orthorhombic O5Ta2(010) (space group Cmmm), film 19.7 angstroms in thickness / SCAN / electron affinity: 4.58 eV; vs experiment: O5Ta2 (phase not stated): electron affinity 3.3 eV
orthorhombic C4Mg3Ni(010) (space group Immm), film 8.6 angstroms in thickness / DFT-PBE / electron affinity: 3.73 eV
tetragonal GeSc2Te4(100) (space group I-4m2), film 14.6 angstroms in thickness / DFT (r2SCAN) / electron affinity: 4.19 eV
tetragonal NbPS4(100) (space group I-4), film 11.3 angstroms in thickness / DFT (r2SCAN) (remark: doubtful: the cells may differ in a second way, such as a distortion that only some of them made, so their differences needn't come from the stated change) / electron affinity: 5.47 eV
AlN (space group F-43m), (110) surface, 13.9 Å film / DFT (r2SCAN) / electron affinity: 2.63 eV; vs experiment: AlN (phase not stated): electron affinity 1.9 eV (clean surface, approximate)
orthorhombic BiTaTe4(100) (space group Pmn21), film 5.8 angstroms in thickness / DFT-PBEsol / electron affinity: 4.46 eV
monoclinic Ge3SSeTe(010) (space group Cm), film 7.9 angstroms in thickness / DFT-PBEsol / electron affinity: 4.14 eV
orthorhombic AsIn3Sb2(010) (space group Imm2), film 20.3 angstroms in thickness / revTPSS / electron affinity: 4.37 eV
rhombohedral ordered Mg0.5Hg0.5S(11-20) (space group R3m), film 8.1 angstroms in thickness / HSE06@PBE / electron affinity: 3.98 eV
alpha-Al2O3 (space group R-3c), (0001) surface, 4.3 Å film / HSE06@PBE / electron affinity: 1.84 eV; vs experiment: Al2O3 (amorphous): electron affinity 3 eV
rutile (O2Ti), (001) facet, film 5.9 angstroms in thickness / HSEsol / electron affinity: 3.71 eV; vs experiment: O2Ti (rutile, P42/mnm): electron affinity 3.9 eV (approximate)
α-GeS, 2D sheet, 1 ML / DFT (r2SCAN) / electron affinity: 3.23 eV; vs experiment: GeS (Pnma): electron affinity 4.11 eV (photoemission ionisation energy minus band gap)
Cd2HgSSe2 (space group Imm2), (100) surface, 4.3 Å film / PBE+D3(BJ) / electron affinity: 4.06 eV
rhombohedral S3Sb2 (space group R-3m), 2D sheet, thickness of 2 layers / PBE+D3(BJ) / electron affinity: 5.11 eV
C, P substituting for C in a sheet, 1 in 32 / PW91 / electron affinity: 4.19 eV
InGaSe2 (space group P3m1), sheet, 3 layers / PBE+D3(BJ) (remark: doubtful) / electron affinity: 4.49 eV
MoSSe (space group P-3m1), sheet, 4 layers / r2SCAN+rVV10 / electron affinity: 3.99 eV
rocksalt GaN(001) (space group Fm-3m), film 12.7 angstroms in thickness / DFT (r2SCAN) / electron affinity: 4.17 eV; vs experiment: GaN (P63mc): electron affinity 4.1 eV
3R-MoS2 (space group R3m), 2D sheet, thickness of 3 layers / DFT-PBEsol (remark: doubtful) / electron affinity: 4.45 eV; vs experiment: MoS2 (P63/mmc): electron affinity 4 eV
Ge (space group Ia-3), (110) surface, 7.4 Å film, hydrogen-capped / DFT-PBE / electron affinity: 3.78 eV
trigonal Al2AsGaP2(11-20) (space group P3m1), film 3.9 angstroms in thickness / PBEsol+D3(BJ) / electron affinity: 3.66 eV
orthorhombic H2Sr(001), film 10.8 angstroms in thickness / rSCAN / electron affinity: 1.18 eV
monoclinic BiO2Rb(001) (space group C2/c), film 7.6 angstroms in thickness / r2SCAN+D3(BJ) / electron affinity: 2.22 eV
1T-SSeSn, 2D sheet, thickness of 3 layers / r2SCAN+D3(BJ) (remark: doubtful) / electron affinity: 5.74 eV
hexagonal CSi (space group P-6m2), 2D sheet, thickness of 2 layers / DFT (r2SCAN) (remark: doubtful) / electron affinity: 2.55 eV; vs experiment: CSi (4H, P63mc): electron affinity 3.8 eV (approximate value)
monoclinic AlO4P(001) (space group P21), film 13.5 angstroms in thickness / HSE06@PBE / electron affinity: 2.85 eV
BeZn2S2Se (space group Imm2), (010) surface, 11.1 Å film / revPBE+D3(BJ) / electron affinity: 2.94 eV
trigonal Pb3S2Se(10-10) (space group P-3m1), film 11.0 angstroms in thickness / HSE03 / electron affinity: 3.93 eV
trigonal Al3AsIn3P3Sb2(10-10) (space group P31m), film 6.3 angstroms in thickness / DFT (LDA) / electron affinity: 4.76 eV
β-GaS, 2D sheet, thickness of 2 layers / PBE0@PBE / electron affinity: 3.31 eV
rock-salt RbCl (space group Fm-3m), (001) surface, 10.0 Å film / DFT-PBE / electron affinity: 1.31 eV; vs experiment: RbCl (Fm-3m): electron affinity 0.5 eV (film, photoelectric yield with synchrotron radiation)
hexagonal S2W (space group P63/mmc), 2D sheet, 1 ML / rev-vdW-DF2 / electron affinity: 3.99 eV; vs experiment: S2W (R3m): electron affinity 3.62 eV (film, 1 layer, inverse photoemission with UPS)